DFT results

Q: What does r²SCAN+rVV10 give for vacancy-ordered double perovskite Rb₂PtBr₆?
A: The calculated energy gap is 1.29 eV.

Task: estimate the r²SCAN+D3 result for the copper gold iodide CuAuI₂ (space group I4̄2d).
Answer: calculated energy gap 0.67 eV

Q: What does HSE give for the cesium iridium oxide CsIrO₄ (space group I4₁/amd)?
A: The calculated energy gap is 1.74 eV.

Q: What does r²SCAN give for the zirconium aluminum boride ZrAlB (space group Cmcm)?
A: The calculated energy gap is 0.00 eV.

Q: What does r²SCAN give for NbNi3Zn2As3 (space group Imm2)?
A: The calculated energy gap is 0.00 eV.

Q: What does r²SCAN give for the barium rhodium phosphide BaRh₄P₄ (space group Cmmm)?
A: The calculated energy gap is 0.00 eV.

Task: estimate the DD-r²SCANH with spin-orbit coupling result for BaHf(PO4)2 (space group C2/m).
Answer: calculated energy gap 8.92 eV

Q: What does GGA-PBE give for half-Heusler LuNiSb?
A: The calculated energy gap is 0.21 eV.

Task: estimate the an optimally tuned hybrid with spin-orbit coupling result for the sodium tantalum oxide NaTaO₃ (space group R3̄).
Answer: calculated energy gap 7.31 eV
In the lab, NaTaO3 (perovskite, Pnma) shows a band gap of 4.0 eV (powder, diffuse reflectance).

Q: What does r²SCAN0 give for CsBeF3 (space group Ama2)?
A: The calculated energy gap is 9.89 eV.

Task: estimate the HSEsol result for the silver gold bromide AgAuBr₄ (space group P1̄).
Answer: calculated energy gap 1.24 eV

Q: What does HSE give for NaHg3O3I (space group R-3)?
A: The calculated energy gap is 2.42 eV.

Q: What does HSE give for CaF2 (space group P63/mmc)?
A: The calculated energy gap is 8.19 eV.
Measurements on CaF2 (Fm-3m) find a band gap of 12.0 eV (approximate value).

Task: estimate the HSE result for B₂SeS₂ (space group Cm).
Answer: calculated energy gap 2.13 eV

Q: What does HSE give for cubic LiRhO₂?
A: The calculated energy gap is 3.39 eV.

Task: estimate the r²SCAN+rVV10 result for ScHCl₂ (space group P6₃/mmc).
Answer: calculated energy gap 3.37 eV